Formula, Symmetry, Case, experiment, Theory, Result
SnGe7, "Pmm2, no. 25", -, "Ge0.875Sn0.125 (alloy, Fd-3m): thermal conductivity 5.2 W/(m K) (film, 700 nm, 295 K, Raman thermometry)", DFT-PBEsol, lowest optical phonon at the zone centre (negative if imaginary) 54.39 cm⁻¹; mean lattice thermal conductivity at 300 K 23.37 W/(m K); mean lattice thermal conductivity at 300 K with a single isotope of each element 25.17 W/(m K)
BaAu2Sn2, "I4/mmm, no. 139", lattice fixed to that of BaAu2Ga2, -, SOGGA, lowest optical phonon at the zone centre (negative if imaginary) 50.96 cm⁻¹
Fe2C, "I4/mcm, no. 140", -, -, DFT-PBEsol, lowest optical phonon at the zone centre (negative if imaginary) 109.7 cm⁻¹
LiThNSe, "R-3m, no. 166", -, -, DFT-HSE06, lowest optical phonon at the zone centre (negative if imaginary) 84.36 cm⁻¹
L10 NiFe, -, +1% equibiaxial strain in (110), -, DFT-PBEsol, lowest optical phonon at the zone centre (negative if imaginary) 203.8 cm⁻¹
Rb2TiCl4Br2, I4/mmm, -, -, PET-OMat-S+D3(BJ) (machine-learned potential), lowest optical phonon at the zone centre (negative if imaginary) 25.75 cm⁻¹
ScAlO3, "P21/m, no. 11", -, -, DFT (LDA), lowest optical phonon at the zone centre (negative if imaginary) 124.2 cm⁻¹
AgBiW2O8, I-4, -, -, DFT-PBEsol, lowest optical phonon at the zone centre (negative if imaginary) 55.36 cm⁻¹; mean electronic relative permittivity 5.668; long-wavelength refractive index (mean over directions) 2.381; birefringence (extraordinary less ordinary index) -0.088
Nb4VN5, "Amm2, no. 38", -, -, MACE-MPA-0 (machine-learned potential), lowest optical phonon at the zone centre (negative if imaginary) 152.6 cm⁻¹
inverse perovskite Ti3InN, -, uniaxial [001] strain of +3%, -, DFT (LDA), lowest optical phonon at the zone centre (negative if imaginary) 166.9 cm⁻¹
TiTa7, "P4/mmm, no. 123", -, -, DFT-PBEsol, lowest optical phonon at the zone centre (negative if imaginary) 80.72 cm⁻¹
Hg2Zn4S3Se3, "P3m1, no. 156", uniaxial [0001] strain of -2%, -, DFT-HSE06, lowest optical phonon at the zone centre (negative if imaginary) 22.32 cm⁻¹
Zn2GaPN4, "I-4, no. 82", -, -, DFT-PBEsol, lowest optical phonon at the zone centre (negative if imaginary) 169.3 cm⁻¹; mean electronic relative permittivity 5.526; long-wavelength refractive index (mean over directions) 2.351; birefringence (extraordinary less ordinary index) -0.013
LaH2I, "R-3m, no. 166", -, -, DFT (LDA), lowest optical phonon at the zone centre (negative if imaginary) 35.68 cm⁻¹
Rb2MgZnSTe2, Cm, -, -, PET-OMAD-S (machine-learned potential), lowest optical phonon at the zone centre (negative if imaginary) 46.45 cm⁻¹
MgMoN2, "P63/mmc, no. 194", "[0001], [11-20] shear strain component = +4.5%", -, DFT-r2SCAN, lowest optical phonon at the zone centre (negative if imaginary) 119.9 cm⁻¹; mean electronic relative permittivity 11.20; long-wavelength refractive index (mean over directions) 3.346